Computed values

hybrid DFT (HSE06) run on monoclinic Hf3Ti2TaN6 (space group C2/m, #12), (010)-oriented surface, slab thickness = 4.7 Å finished: calculated E_gap = 0.00 eV
HSE12 run on ScAl2Si2 (space group P-3m1), (0001) surface, 18.5 Å film finished: calculated E_gap = 0.00 eV
DFT (LDA) run on cubic Ta (space group Fd-3m, #227) finished: calculated E_gap = 0.00 eV; vs experiment: Ta (phase not stated): band gap 0 eV (a metal, no gap)
HSE03 run on tetragonal GdMn2Si2 (space group I4/mmm, #139), (100)-oriented surface, slab thickness = 5.8 Å finished: calculated E_gap = 0.00 eV
DFT (PBEsol) run on TmIn3 (space group Pm-3m), (111) surface, 5.3 Å film finished: calculated E_gap = 0.00 eV; vs experiment: bulk TmIn3 (Pm-3m): band gap 0 eV (metallic, no gap)
DFT (PBEsol) run on monoclinic Zn4Ga (space group C2/m, #12) finished: calculated E_gap = 0.00 eV
HISS run on tetragonal Li2WPd9 (space group P4/mmm, #123) finished: calculated E_gap = 0.00 eV
hybrid DFT (HSE06) run on Sc3Se2S (space group Immm), (001) surface, 11.4 Å film finished: calculated E_gap = 0.00 eV
HSE06+D3(BJ) run on Pt2SSe3 (space group P21/m) finished: calculated E_gap = 0.27 eV
hybrid DFT (HSE06) run on Ca2Ir2Ga (space group Immm) finished: calculated E_gap = 0.00 eV
HISS run on orthorhombic TlCdBr3 (space group Pnma, #62) finished: calculated E_gap = 3.76 eV
HSEsol run on monoclinic WPt2Ni2 (space group C2/m, #12), (110)-oriented surface, slab thickness = 9.5 Å finished: calculated E_gap = 0.00 eV
DFT (r2SCAN) run on orthorhombic Zr2TiIr2In3 (space group Amm2, #38) finished: calculated E_gap = 0.00 eV
BEEF-vdW run on monoclinic ordered AgTe1.5S0.5 (space group Cc, #9) finished: calculated E_gap = 0.00 eV
HISS run on monoclinic YScIn2N4 (space group P21/m, #11), (010)-oriented surface, slab thickness = 5.0 Å finished: calculated E_gap = 1.91 eV
hybrid DFT (HSE06) run on tetragonal ScRhAu2 (space group I-4m2, #119), (100)-oriented surface, slab thickness = 8.1 Å finished: calculated E_gap = 0.00 eV